phenakite (Be2SiO4): calculated and measured properties

### C13
| source | value | notes |
|---|---|---|
| vdW-DF3-opt2 | 87.9 GPa | calculated |
| GGA-PBEsol | 90.3 GPa | calculated |
| AM05 | 86.4 GPa | calculated |
| LDA | 97.7 GPa | calculated |
| optB88-vdW | 86.6 GPa | calculated |
| r²SCAN+D3 | 92.9 GPa | calculated |
| rev-vdW-DF2 | 86.3 GPa | calculated |
| GGA-PBE | 84.2 GPa | calculated |
| r²SCAN | 91 GPa | calculated |
| B3LYP | 86.1 GPa | calculated |
| rVV10 | 85.7 GPa | calculated |
| optB86b-vdW | 86.9 GPa | calculated |
| PBE0 | 91.5 GPa | calculated |
| HSE | 91.7 GPa | calculated |
| lab | 136 GPa | phenacite, single crystal, 298 K |

### C44
| source | value | notes |
|---|---|---|
| HSE06+D3 | 92.7 GPa | calculated |
| revPBE | 84.2 GPa | calculated |
| vdW-DF2 | 87.8 GPa | calculated |
| rev-vdW-DF2 | 84.1 GPa | calculated |
| r²SCANh | 93.4 GPa | calculated |
| r²SCAN | 91.6 GPa | calculated |
| GGA-PBE | 85 GPa | calculated |
| GGA-PBEsol | 83 GPa | calculated |
| PBE0 | 92 GPa | calculated |
| HSE | 92.1 GPa | calculated |
| LDA | 85.9 GPa | calculated |
| r²SCAN+rVV10 | 91 GPa | calculated |
| BLYP | 88.6 GPa | calculated |
| revTPSS | 82.7 GPa | calculated |
| lab | 91.4 GPa | phenacite, single crystal, 298 K |

### Density
| source | value | notes |
|---|---|---|
| r²SCAN0 | 3.02 g/cm³ | calculated |
| r²SCAN | 2.97 g/cm³ | calculated |
| HSE | 2.97 g/cm³ | calculated |
| r²SCAN+rVV10 | 2.98 g/cm³ | calculated |
| derived from the RPA on the volume (on r²SCAN's orbitals) | 2.963 g/cm³ | calculated |
| GGA-PBEsol | 2.95 g/cm³ | calculated |
| lab | 2.99 g/cm³ | phenakite, mineral specific gravity |
| lab | 3 g/cm³ | phenacite |
| lab | 2.98 g/cm³ | phenacite |
| lab | 2.96 g/cm³ | phenacite, from X-ray cell |

### Thermal expansion at 300 K
| source | value | notes |
|---|---|---|
| r²SCAN | 3.1 10⁻⁶/K | calculated |
| first-order quasi-harmonic phonons in HSE06 (with r²SCAN's k-mesh correction) | 3 10⁻⁶/K | calculated |
| r²SCAN, quasi-harmonic to first order | 3.1 10⁻⁶/K | calculated |
| fully quasi-harmonic phonons in HSE06 (with r²SCAN's k-mesh correction) | 3 10⁻⁶/K | calculated |
| lab | 6.4 10⁻⁶/K | phenacite |
| lab | 6.39 10⁻⁶/K | phenacite |
| lab | 6.36 10⁻⁶/K | phenacite, 298 to 1273 K |

### Debye temperature
| source | value | notes |
|---|---|---|
| r²SCAN | 950 K | calculated |
| r²SCAN, from the elastic constants | 945 K | calculated |
| lab | 939 K | calorimetric, low-temperature heat capacity |
| lab | 933 K | single crystal, from elastic constants, mean sound speed from measured single-crystal elastic constants |